When Ta2Ba5O9I2 (P63/mmc, No. 194) is calculated with r²SCAN, the E_f is -3.08 eV atom⁻¹.
We ran r²SCAN on the SnRu2Y2(112) surface (Immm, No. 71) and found that its adsorption energy of intact CH4 (r²SCAN) is -0.22 eV.
We ran r²SCAN on the Pa2BiK3O9(210) surface (Cmmm, No. 65) (remark: may be polar) and found that its specific surface energy is 1.01 J/m².
We ran r²SCAN on V2Sb (I4/mmm, No. 139) (non-spin-polarized) and found that its E_f is -0.18 eV atom⁻¹.
We ran r²SCAN on MgCe6N8 (Fm-3m, No. 225) and found that its theoretical density is 6.84 g/cm^3, its formation energy with respect to competing phases is 240 meV/atom, its cohesive energy (E_coh) is 5.56 eV atom⁻¹ and its D(EF) is 0.70 per eV per atom.
When Ba7Ca8Ni(O2)16 (P1) is calculated with r²SCAN, the theoretical density is 4.32 g/cm^3, the formation energy with respect to competing phases is 116 meV/atom and the cohesive energy (E_coh) is 4.59 eV atom⁻¹.
We ran r2SCANh on SnZn15P8N24 (P1, No. 1) and found that its theoretical SOC-corrected band gap is 2.12 eV, its theoretical density is 5.48 g/cm^3 and its formation energy with respect to competing phases is 70 meV/atom.
When SnMn6O8 (Fm-3m, No. 225) is calculated with HSE, the theoretical energy gap is 2.92 eV.
We ran r²SCAN on the calcium zinc oxysulfide(10-10) surface (P63mc, No. 186) and found that its valence band maximum below the vacuum level is 5.43 eV.
We ran r²SCAN on CdPbTeO6 (P-31c, No. 163) and found that its average volume per atom is 13.4 Å³/atom.
We ran r²SCAN on the (001) surface of BaTi3O7 (P21/m) and found that its specific surface energy is 0.86 J/m².
We ran r²SCAN on CBTS (P3121, No. 152) and found that its average volume per atom is 23.2 Å³/atom.
We ran HSE06+D3 on CaHg2Cd2O5HCl (R-3m, No. 166) and found that its theoretical minimum vertical gap between the valence and conduction bands is 2.56 eV, its theoretical SOC-corrected band gap is 2.55 eV, its theoretical density is 6.78 g/cm^3 and its formation energy with respect to competing phases is 30 meV/atom.
When the (111) surface of HfZrO4 (P21) is calculated with r²SCAN (remark: may be polar), the specific surface energy is 1.59 J/m².
We ran r²SCAN on bismuth orthoborate (Cc, No. 9) and found that its theoretical density is 6.92 g/cm^3, its formation energy with respect to competing phases is 4 meV/atom and its cohesive energy (E_coh) is 5.38 eV atom⁻¹.
When Rh2TcTi3 (P4/mmm, No. 123) is calculated with r²SCAN, the γ (most stable face and termination) is 1.84 J/m² and the electron work function for the energetically most favorable surface orientation and termination is 4.38 eV.
We ran r²SCAN on the Co2TiScSi2(001) surface (P21/m, No. 11) (remark: on (001), next to Co, Sc and Si) and found that its r2SCAN final-state (FS) energy of N2 split into neighbouring adsorbates is -1.06 eV.
When B1 strontium oxide is calculated with r²SCAN, the average volume per atom is 17.2 Å³/atom. Experimentally, SrO (Fm-3m) has a volume of 17.19 Å³/atom (298 K, diffraction).
We ran r²SCAN on Ti15NiBi16O56 (C2, No. 5) and found that its theoretical density is 7.32 g/cm^3, its formation energy with respect to competing phases is 25 meV/atom and its cohesive energy (E_coh) is 5.40 eV atom⁻¹.
When HfMgCu2O4 (Pnnm, No. 58) is calculated with r²SCAN, the modulus of rigidity (G) is 49 GPa and the tensile modulus is 130 GPa.
We ran r²SCAN on NiCo2W2TaB3 (Pnma, No. 62) and found that its theoretical density is 13.55 g/cm^3, its formation energy with respect to competing phases is 4 meV/atom, its cohesive energy (E_coh) is 6.75 eV atom⁻¹ and its D(EF) is 0.22 per eV per atom.
When BN (R3m) is calculated with r2SCAN+rVV10, the theoretical density is 3.51 g/cm^3, the formation energy with respect to competing phases is 29 meV/atom and the cohesive energy (E_coh) is 6.93 eV atom⁻¹. Measurements on BN (phase not stated) find a density of 2.27 g/cm³ (theoretical full density, non-cubic form). Measurements on BN (zincblende, F-43m) find a cohesive energy of 6.7 eV per atom.
When PdCo8Ca11Ge12O48 (C2, No. 5) is calculated with r2SCAN+U, the theoretical density is 4.73 g/cm^3 and the formation energy with respect to competing phases is 29 meV/atom.
We ran r2SCAN+D4 on bismuth dioxide (C2/c, No. 15) and found that its magnetic moment per atom is 0.00 μ_B/atom.
When Sn5Sb5O17F3 (P1) is calculated with HSE06+D3, the average volume per atom is 13.0 Å³/atom.
When Ga4InRh4Li (P4/m, No. 83) is calculated with r2SCAN+rVV10, the compression modulus is 158 GPa.
When a neutral vacant Cd site in Zn2Cd9Hg9Te4S16 (P2, No. 3) (Cd-rich chemical potentials) is calculated with r2SCAN+rVV10, the energy of formation is 3.07 eV.
When the CuLa3SiTe7(0001) surface (P63, No. 173) is calculated with r²SCAN (remark: may be polar), the specific surface energy is 0.48 J/m².
We ran r²SCAN on Nb8SnSr3O24 (P1, No. 1) and found that its modulus of rigidity (G) is 58 GPa and its tensile modulus is 147 GPa.
When Zr16Hf4O37S (P1, No. 1) is calculated with r²SCAN, the theoretical energy gap is 1.11 eV.
When CuSi2O5 (Pnma, No. 62) is calculated with r2SCAN+U+rVV10, the theoretical minimum vertical gap between the valence and conduction bands is 3.27 eV.
We ran r²SCAN on MoZr3Si4O16 (P-4m2, No. 115) (non-spin-polarized) and found that its theoretical density is 4.71 g/cm^3 and its cohesive energy (E_coh) is 6.69 eV atom⁻¹.